Simulation summary

Formula & Symmetry & System & experimental value & Method & Remark & Result \\
\hline
MgAu$_2$Ga & Fm$\bar{3}$m & +0.8% biaxial strain in the (001) plane & unstrained MgAu2Ga (P63/mmc): volume = 17.91 Å³/atom (297 K, diffraction) & PET-MAD-S 1.6 (machine-learned potential) & - & volume 17.0 A^3/atom \\
Li$_5$SbO$_5$ & C2/m & on the lattice of Li5BiO5 & - & r2SCAN & - & theoretical minimum direct band gap 3.626 eV \\
SrHOI & C2/m & - & - & PBEsol+D3(BJ) & - & theoretical minimum direct band gap 3.769 eV \\
Ga3AlSe3S & P3m1 & - & - & SCAN+rVV10 & - & harmonic average of the effective mass of holes over crystal directions 0.638 m0 \\
Mn$_4$Fe$_2$GeSi & P$\bar{4}$m2 & -1.2% biaxial strain in the (001) plane & - & PBEsol & doubtful & lattice strain perpendicular to the (001) planes 1.302 % \\
ZrMo2O8 & C2/m & +1.6% uniaxial strain along [001] & - & vdW-DF-cx & - & m$_e$* 0.97 m0 \\
Zr$_2$TiVS$_8$ & P$\bar{3}$m1 & at 1 GPa & - & r²SCAN+D3(BJ) & - & net magnetic moment μ 0.08 μB per atom \\
CsCl-type cobalt monosilicide & - & +1% uniaxial strain along [111] & - & OFR2 & - & net magnetic moment μ 0.36 μB per atom \\
Lu3Ru2Al & P4/mmm & -2.4% biaxial strain in the (001) plane & - & r2SCAN & - & lattice strain perpendicular to the (001) planes 2.871 % \\
Ba$_2$PbTe$_3$ & P$\bar{3}$m1 & - & - & r2SCAN & - & harmonic average of the effective mass of holes over crystal directions 0.578 m0; Hill shear modulus 18.98 GPa; E$_{Hill}$ 48.03 GPa; stiffness matrix element C11 57.57 GPa; stiffness matrix element C12 17.27 GPa \\
Mg$_3$PdAu$_5$Zn$_3$ & Imm2 & +1.5% uniaxial strain along [100] & - & r2SCAN & - & cell length a 4.537 Å; unit-cell edge length b 13.50 Å; lattice parameter c 6.342 Å; density ρ 11.63 g/cm³; mean NN distance 2.719 Å; shortest Pd nearest-neighbour distance 2.697 Å \\
chalcopyrite copper aluminum telluride & - & -3% biaxial strain in the (001) plane & unstrained CuAlTe2 (I-42d): band gap = 2.06 eV & B3LYP & - & theoretical bandgap energy 2.59 eV \\
body-centered cubic strontium & - & - & Sr (Fm-3m): volume = 56.32 Å³/atom (diffraction) & r²SCAN+rVV10 & - & volume 54.8 A^3/atom \\
ErOH & F$\bar{4}$3m & - & - & PBEsol & - & lowest Γ-point phonon frequency excluding acoustic modes (imaginary reported as negative) 354.5 1/cm \\
Zn4P6N12S & I-43m & -4.5% uniaxial strain along [111] & - & HSE06 & - & theoretical minimum direct band gap 5.874 eV \\
Sn$_2$Ge$_2$SSe$_3$ & Cmmm & - & - & vdW-DF-cx & - & theoretical bandgap energy 0.00 eV \\
Sb$_4$Se$_3$Te$_3$ & R$\bar{3}$m & - & - & rev-vdW-DF2 & - & volume 29.8 A^3/atom \\
Pb$_2$ZrSnO$_6$ & P4mm & - & - & MACE-MPA-0 (machine-learned potential) & - & volume 14.7 A^3/atom \\
U$_2$CoS$_5$ & C2/c & +1.5% biaxial strain in the (001) plane & - & HSE06 & - & volume 20.1 A^3/atom \\
W$_2$Mo$_2$S$_5$Te$_3$ & P3m1 & - & - & r²SCAN+D3(BJ) & - & cell length a 3.296 Å; lattice parameter c 25.96 Å; density ρ 7.497 g/cm³; mean NN distance 2.491 Å; shortest W nearest-neighbour distance 2.417 Å; maximum distance from W to its first-shell neighbors 2.704 Å \\
Pt2RhCoAl4 & Cmmm & - & - & BLYP & doubtful: it includes the strain energy of another functional's geometry & enthalpy of formation -0.85 eV per atom \\
Pd3Sb2 & Ibam & - & - & HSE06 & - & theoretical bandgap energy 0.00 eV \\
Cd$_2$GaBiO$_6$ & R3 & - & - & MACE-MPA-0 (machine-learned potential) & - & volume 12.8 A^3/atom \\
aluminium selenide & I4$_1$md & - & - & PBEsol & - & compression modulus 26 GPa \\